Calculated properties

Ni2OsRe (Pmmn) by r2SCAN meta-GGA → volume 12.4 Å³ per atom
CrSe (P4_2/mmc) by r2SCAN meta-GGA → volume 23.9 Å³ per atom [observed: CrSe (P63/mmc): volume = 17.69 Å³/atom (diffraction)]
Ti2Cu4Al (R-3m) by r2SCAN meta-GGA → volume 13.3 Å³ per atom
CsLaS2 (R-3m) by r2SCAN+rVV10 → volume 32.3 Å³ per atom
PaRu3Th6 (P6_3mc) by DFT-LDA → volume 24.7 Å³ per atom
LiEuF3 (P63/m) by r2SCAN meta-GGA → volume 11.3 Å³ per atom
AgCrS4Ti (P2/m) by r2SCAN meta-GGA → volume 19.1 Å³ per atom
I2La2Te (P-3m1) by r2SCAN+rVV10 → volume 38.7 Å³ per atom